Computed values

formula	symmetry	system	method	remark	result	observed
Ni₂ZnGe	Fm3̄m	at 3 GPa	DFT-PBE	-	electronic density of states near the Fermi level (within about 0.2 eV) 0.502 states/eV per atom; average Fermi velocity 6.092 10⁵ m/s	-
In₂AlP₃	P3m1	uniaxially strained by -0.8% along [0001]	DFT-PBE	-	cell volume per atom 24.3 Å³ per atom	-
trigonal Te	P3₂21	uniaxially strained by -3% along [11̄00]	DFT (LDA)	-	energy difference ΔE with respect to the unstrained lattice 3.207 meV atom⁻¹; tension-positive uniaxial stress -1.085 GPa	-
rutile MgF₂	-	-	DFT-PBEsol	-	lowest zone-center optical phonon frequency (negative if imaginary) 83.94 cm⁻¹; orientationally averaged electronic relative permittivity εr,∞ 1.999	electronic permittivity = 1.9 (rutile)
Hf₂ZrSnO₈	I4̄2m	-	DFT-r2SCAN	-	CBM effective mass 0.92 m_0	-
Ba₂TiSnO₆	P4/mmm	under biaxial strain of -3% in the (110) plane	PET-OMat-S (machine-learned potential)	-	energy difference ΔE with respect to the unstrained lattice 26.51 meV atom⁻¹; mean in-plane stress σ∥ (positive = tensile) -10.75 GPa	-
ordered Mg₀.₃₇₅Zn₀.₆₂₅S	Pm	under biaxial strain of +1% in the (100) plane	DFT-r2SCAN	-	CBM effective mass 0.22 m_0	-
fcc Ag	-	-	rVV10	-	compression modulus 93 GPa	bulk modulus = 101.2 GPa (single crystal, from literature single-crystal elastic constants)
PbHgSe2	-	sheet, +1.5% biaxial strain in its plane	DFT (LDA)	doubtful: the gap is so narrow that the bands may be inverted	CBM effective mass 0.04 m_0	-
ordered Ge₀.₅Sn₀.₅O₂	Cmmm	-	DFT (LDA)	-	lowest zone-center optical phonon frequency (negative if imaginary) 120.2 cm⁻¹	-
Pb₂HfTiO₆	Pmm2	-	MS2	-	theoretical lowest direct band-gap energy E_dir 2.581 eV	-
NiGaZn2	P4/mmm	-	PW91	-	electronic density of states near the Fermi level (within about 0.2 eV) 0.391 states/eV per atom	-
ordered ReSe₀.₅Te₁.₅	P3m1	-	PBE+D3(BJ)	-	ρ 9.974 g cm⁻³; average nearest-neighbor distance 2.635 Å; a-axis lattice constant 3.520 Å; c lattice constant 12.94 Å; mean distance between the rhenium site and the 6 closest atoms 2.651 Å	-
cassiterite (SnO₂)	-	under biaxial strain of +1.5% in the (001) plane	rigid-ion Morse (force field)	-	energy difference ΔE with respect to the unstrained lattice 6.648 meV atom⁻¹; mean in-plane stress σ∥ (positive = tensile) 5.805 GPa	-
ordered Sc₀.₅Al₀.₅N	P4/mmm	-	DFT-PBE	doubtful	total (electronic + ionic) dielectric constant 95.9	-
Bi4Te2Se	R-3m	+1.6% uniaxial strain along [1-100], other dimensions held	PBE+D3(BJ)	without LO-TO splitting	top zone-centre optical mode 138 cm⁻¹	-